We ran HSE06@PBE on InGa2AlO6 (R3) and found that its calculated smallest direct gap is 4.100 eV.
We ran CHGNet 0.3.0 (machine-learned potential) on TiO2 (Fd-3m) and found that its longitudinal speed of sound in a polycrystal is 6.892 km/s, its transverse speed of sound in a polycrystal is 3.660 km/s and its elastic Debye temperature is 523.5 K. Experimentally, TiO2 (phase not stated) has a transverse speed of sound of 5.15 km/s (isotropic average). Experimentally, TiO2 (rutile, P42/mnm) has a longitudinal speed of sound of 9.15 km/s (polycrystal) and a Debye temperature of 760 K.
We ran PET-OMat-S (machine-learned potential) on CoNiTe2 (R-3m) (remark: without LO-TO splitting) and found that its highest zone-center phonon is 149 cm⁻¹.
When ZnSiN2 (R3m) (-2.25% uniaxial strain along [11-20], other dimensions held) is calculated with PET-OMAD-S (machine-learned potential) (remark: without LO-TO splitting), the highest zone-center phonon is 1019 cm⁻¹.
When an isolated sheet of PbI2 is calculated with DFT-PBE, the mean in-plane Young's modulus of the sheet is 13.55 N/m.
When Mg2CdZnO4 (Pm) (+0.8% biaxial strain parallel to (001)) is calculated with revPBE+D3(BJ), the calculated band gap is 1.29 eV.
When Pd2TeSe3 (P21) (-0.75% biaxial strain parallel to (010)) is calculated with DFT-PBE, the calculated band gap is 0.00 eV.
We ran DFT-PBE on orthorhombic tridymite (SiO2) (C2221) (uniaxial [100] strain of +1.6%, laterally clamped) (remark: without LO-TO splitting) and found that its highest zone-center phonon is 1220 cm⁻¹. As measured, unstrained SiO2 (P42/mnm) has a highest zone-centre phonon of 966.2 cm⁻¹ (Raman).